Calculations on Al$_3$PAs$_2$ (space group Imm2) (-2% strain applied along the [010] axis) with DFT (LDA) yield a theoretical energy band gap of 1.28 eV.
With hybrid DFT (HSE06), we obtain for a sheet of ZrS2 a theoretical energy band gap of 2.02 eV.
Calculations on Mg2CdHg3O6 (space group R3) (+2% biaxial strain in the (0001) plane, other dimensions held) with r2SCAN+rVV10 yield a theoretical energy band gap of 0.00 eV.
With HSE06@PBE, we obtain for Ga$_5$AlAs$_6$ (space group P31m) a theoretical energy band gap of 1.36 eV.
With HSE06@PBE, we obtain for a sheet of GaS (gallium(II) sulfide) a theoretical energy band gap of 3.35 eV.
With DFT (PBE), we obtain for Mn$_2$NiZnAl$_4$ (space group Pmmm) (-3% equibiaxial strain in (001)) a theoretical energy band gap of 0.00 eV.
Calculations on a sheet of GeS (-0.75% uniaxial strain along a shortest lattice vector) with DFT (PBE) yield a theoretical energy band gap of 1.77 eV.
Calculations on K$_4$MnPtF$_{12}$ (space group R$\bar{3}$m) with hybrid DFT (HSE06) yield a theoretical energy band gap of 4.17 eV.
Calculations on GaAlO$_3$ (space group P2$_1$) (+0.75% strain applied along the [100] axis) with DFT (PBE) yield a theoretical energy band gap of 3.14 eV. When GaAlO3 (alloy, R-3c) is measured, the band gap is 6.45 eV (film, XPS energy-loss onset).
Calculations on ordered Ge$_{1.5}$Si$_{1.5}$N$_4$ (space group C2) (+2% biaxial strain in (010), no Poisson relaxation) with HSE06@PBE yield a theoretical energy band gap of 3.75 eV.
Calculations on Sc$_2$BiFeO$_6$ (space group Cm) with LAK yield a theoretical energy band gap of 2.08 eV.
With GW (G0W0@PBE), we obtain for GaAl$_2$As$_3$ (space group P3m1) (+0.5% equibiaxial strain in (0001)) a theoretical energy band gap of 1.76 eV.
Calculations on Rb$_3$GaP$_2$ (space group C2/c) with PBE0@PBE yield a theoretical energy band gap of 2.40 eV.
With DFT (LDA), we obtain for AgCuS2 (space group P21/c) a theoretical energy band gap of 0.00 eV.
With DFT (LDA), we obtain for SnPb$_2$SiGe$_4$ (space group Amm2) (-1.5% equibiaxial strain in (010)) a theoretical energy band gap of 0.00 eV.
With hybrid DFT (HSE06), we obtain for YAlO$_3$ (yttrium orthoaluminate) (space group R3m) a theoretical energy band gap of 5.61 eV.
With DFT (PBEsol), we obtain for MgZn4S5 (space group R3m) (on the lattice of CdZn4S5) a theoretical energy band gap of 2.08 eV.
With hybrid DFT (HSE06), we obtain for Mg$_3$PAs (space group Cmme) (-1.2% strain applied along the [001] axis) a theoretical energy band gap of 1.18 eV.
With GLLB-SC, we obtain for a sheet of Ge$_2$PBr (biaxial strain ε$_∥$ = -1%) a theoretical energy band gap of 1.65 eV.
Calculations on Ba2SrSn3O9 (space group P-3m1) with DFT (LDA) yield a theoretical energy band gap of 0.39 eV.
With GW (G0W0@PBE), we obtain for ordered Ge$_{0.5}$Si$_{0.5}$O$_2$ (space group Cmmm) (+0.8% equibiaxial strain in (001)) a theoretical energy band gap of 4.93 eV.
Calculations on ordered GaTe$_{0.75}$S$_{0.25}$ (space group P3m1) with MS2 yield a theoretical energy band gap of 0.61 eV.
Calculations on PtIrGeSi (space group Pmn2$_1$) with LDA (VWN) yield a theoretical energy band gap of 0.00 eV.
With LDA (VWN), we obtain for hexagonal boron nitride (-1% strain applied along the [11$\bar{2}$0] axis) a theoretical energy band gap of 3.41 eV. In the lab, unstrained BN (hexagonal, P63/mmc) shows a band gap of 5.97 eV (bulk).
With DFT (r2SCAN), we obtain for BeAl (space group P$\bar{6}$m2) (under 4 GPa) a theoretical energy band gap of 0.00 eV.
With DFT (r2SCAN), we obtain for a sheet of HfSSe a theoretical energy band gap of 1.08 eV.
With GW (G0W0@PBE), we obtain for wurtzite MgO (space group P63mc) a theoretical energy band gap of 5.50 eV. Experiment gives MgO (rock-salt, Fm-3m) a band gap of 7.8 eV (approximate).
Calculations on ScInAl$_2$O$_6$ (space group R3) (-4.5% strain applied along the [0001] axis) with WC yield a theoretical energy band gap of 2.92 eV.
Calculations on wurtzite copper(I) hydride with GW (G0W0@LDA) yield a theoretical energy band gap of 1.03 eV.
With DFT (PBEsol), we obtain for AuCu$_3$Sn$_4$ (space group P$\bar{6}$m2) a theoretical energy band gap of 0.00 eV.
Calculations on orthorhombic antimony triselenide (space group Pnma) (+1% equibiaxial strain in (100)) with PBE+D3(BJ) yield a theoretical energy band gap of 0.82 eV. As measured, unstrained Sb2Se3 (orthorhombic, Pnma) has a band gap of 1.2 eV (0 K, approximate).
Calculations on hexagonal gallium(III) phosphide with revPBE+D3(BJ) yield a theoretical energy band gap of 1.47 eV. Measurements on GaP (P63mc) find a band gap of 2.19 eV (nanostructure, film, 10 K, photoluminescence excitation).